Calculated properties

r²SCAN+SOC run on CuAgLaGe₂ in No. 119, neutral La interstitial, supercell size: 25 atoms, reference: pure elements (remark: doubtful: it includes the strain energy of another functional's geometry) finished: formation energy E_f = 3.96 eV
DFT (PBEsol) run on SnMgN₂ in No. 122, substitutional Ga on the Sn site, 1 out of 8 (remark: doubtful) finished: net magnetic moment of the simulation cell (spin only) = 0.176 μB, largest local spin magnetic moment μ_spin = 0.023 μB
DFT (r2SCAN) run on Pd₅Y₂Si₂ in No. 123, substitutional As on the Si site, 1 out of 8 finished: unit cell dimension a = 4.147 Å, c = 8.972 Å, mean dopant-site bond length (CN = 5) = 2.491 Å, relative change in mean atomic volume = 0.527 %
hybrid DFT (HSE06) run on NaReF6 in Fm-3m, (001) surface, 4.2 Å film finished: VBM depth below vacuum = 7.37 eV
DFT (r2SCAN) run on CoAl3 in P-3m1, neutral Al vacancy (12-fold site), 36-atom cell finished: DOS within ~0.4 eV of EF = 0.496 states/eV per atom, spin polarization around the Fermi energy = -27.84 %, largest local spin magnetic moment μ_spin = 1.087 μB
DFT (r2SCAN) run on CdHg3S3Se in Amm2 finished: unit cell dimension a = 4.237 Å, lattice parameter b = 8.465 Å, c = 11.97 Å, D_calc = 6.878 g/cc, mean nearest-neighbour (NN) spacing = 2.573 Å, average distance from Hg to its 4 nearest neighbors = 2.595 Å
DFT (r2SCAN) run on NiAs-type AlP, (101̄0)-oriented surface, 15.5-Å-thick slab finished: computed Eg = 0.00 eV; vs experiment: bulk AlP (F-43m): band gap = 2.43 eV
optB86b-vdW run on ZnSn₃O₄ in No. 38, substitutional Sb on the Zn site (site 1 of 2), 1 out of 4 (remark: doubtful: it includes the strain energy of another functional's geometry) finished: substitution energy = 0.30 eV
DFT (r2SCAN) run on Sn₂AsTe in No. 164, neutral Sn antisite on the As site (site 1 of 2), supercell size: 36 atoms, reference: pure elements finished: formation energy E_f = 0.37 eV
HSE06+D3 run on InSeF in No. 12, two-dimensional structure, layer number N = 1 finished: cleaving energy = 0.18 J m-2
hybrid DFT (HSE06) run on ordered Mg₀.₂₅Cd₀.₆₂₅Zn₀.₁₂₅S in No. 8, neutral H in an interstitial position, 32-site supercell finished: computed widest gap in the density of states around EF = 2.413 eV, computed energy of the lowest unoccupied state relative to the highest occupied state = 0.000 eV
hybrid DFT (HSE06) run on BiAu, (001) surface slab, ~12 Å thick, outermost Au replaced by Pd finished: work function Φ = 4.44 eV
DFT-LDA run on MgCN2 in P63/mmc, B substituting for C, 25% B (remark: doubtful) finished: net magnetic moment of the simulation cell (spin only) = 0.266 μB, largest local spin magnetic moment μ_spin = 0.152 μB
DFT (r2SCAN) run on Fe₄TaHf₅ in No. 123, (101)-oriented surface, 9.2-Å-thick slab finished: DOS within ~0.2 eV of EF = 0.607 states/eV per atom
r²SCAN+D3(BJ)-ATM run on Cu₁₃TiSc₁₂O₂₆ in No. 148 finished: largest local spin magnetic moment μ_spin = 0.705 μB
HISS run on ordered Hf₀.₈Ti₀.₂Zn in No. 123, (101)-oriented surface, 12.6-Å-thick slab finished: computed Eg = 0.00 eV
HSEsol run on CoSc₅ in No. 12 finished: DOS within ~0.2 eV of EF = 0.881 states/eV per atom
hybrid DFT (HSE06) run on ordered In₀.₅Ga₀.₅As₀.₂₅Sb₀.₇₅ in No. 156, substitutional Se on the As site, 1 out of 4 finished: computed energy of the lowest unoccupied state relative to the highest occupied state = 0.000 eV
r²SCAN+rVV10 run on CrPO₅ in No. 85 finished: magnetic moment = 0.14 μB per atom
HSE06+D3(BJ) run on SnTiSe₂Te₂ in No. 10, two-dimensional structure, layer number N = 1 finished: computed Eg = 0.00 eV
r²SCAN+rVV10 run on Ni₂PdSc₃ in No. 123, (110)-oriented surface, 8.9-Å-thick slab finished: work function Φ = 3.64 eV
hybrid DFT (HSE06) run on delafossite CuScO₂ in No. 166 finished: computed widest gap in the density of states around EF = 3.597 eV, computed energy of the lowest unoccupied state relative to the highest occupied state = 3.597 eV; vs experiment: optical gap = 3.88 eV (3-layer polytype, powder, UV-vis absorption spectra)
DFT (r2SCAN) run on IrTa in No. 51, substitutional Cr on the Ir site (site 1 of 2), 1 out of 12 finished: DOS within ~0.4 eV of EF = 0.751 states/eV per atom
DFT (r2SCAN) run on Sn₂Pt₉Hf in No. 123, neutral vacancy on the Pt sublattice (site 3 of 4), 24-site supercell finished: mean radial displacement of the defect's first coordination shell (positive outward) = -0.023 Å, largest displacement magnitude among host-lattice atoms = 0.057 Å